With DFT (LDA), we obtain for Fe₂Ni₅PdPt₄ [Pmm2, orthorhombic] a volume of 12.3 Å³ per atom. Calculations on MgS₄SeZn₄ [R3m, rhombohedral] with MACE-MPA-0 (machine-learned potential) yield a volume of 21.5 Å³ per atom. Calculations on CuPt-ordered In2PAs [R3m] (+1.5% biaxial strain in the (10-10) plane) with DFT-PBEsol yield a volume of 27.3 Å³ per atom. With PET-OMat-S (machine-learned potential), we obtain for CGaGeV [R3m, rhombohedral] a volume of 15.7 Å³ per atom. With DFT-PBEsol, we obtain for Na2O [Pn-3m] a volume of 20.8 Å³ per atom. Measurements on Na2O (Fm-3m) find a volume of 14.25 Å³/atom (diffraction). With DFT-PBEsol, we obtain for B₆C₆LaY [R3m, rhombohedral] a volume of 9.7 Å³ per atom. Calculations on K₂NbO₆Ta [Pm, monoclinic] with DFT-PBE yield a volume of 13.3 Å³ per atom. With PET-OMat-S (machine-learned potential), we obtain for Cu3Au-type Pt₃Sn a volume of 16.7 Å³ per atom. Measurements on it find a volume of 16.00 Å³/atom (diffraction). With PET-MAD-S 1.6 (machine-learned potential), we obtain for MgGeN2 [R-3m] (+0.8% uniaxial strain along [0001]) a volume of 9.4 Å³ per atom. With GFN1-xTB (tight binding), we obtain for AsGa (-1.5% uniaxial strain along [111]) a volume of 23.9 Å³ per atom. Experimentally, unstrained AsGa (F-43m) has a volume of 22.59 Å³/atom (diffraction). With DFT-PBEsol, we obtain for Ga₄Mo [Immm, orthorhombic] a volume of 17.1 Å³ per atom. Calculations on AgCoMo₆ [Pm-3, cubic] (+1.6% biaxial strain in the (001) plane) with DFT-PBEsol yield a volume of 15.1 Å³ per atom. Calculations on Ga₃InSb₄ [Amm2, orthorhombic] with PBE+D3 yield a volume of 31.3 Å³ per atom. Calculations on GaIn₃N₄ [Pm, monoclinic] (+0.75% biaxial strain in the (001) plane) with GFN1-xTB (tight binding) yield a volume of 16.2 Å³ per atom. Calculations on S₂Se₂TeZn₅ [R3m, rhombohedral] (+1.6% biaxial strain in the (10-10) plane) with DFT-PBE yield a volume of 23.8 Å³ per atom. With PET-OMat-S (machine-learned potential), we obtain for Ba3SrSi8 [R32] (+1.6% biaxial strain in the (11-20) plane) a volume of 25.8 Å³ per atom.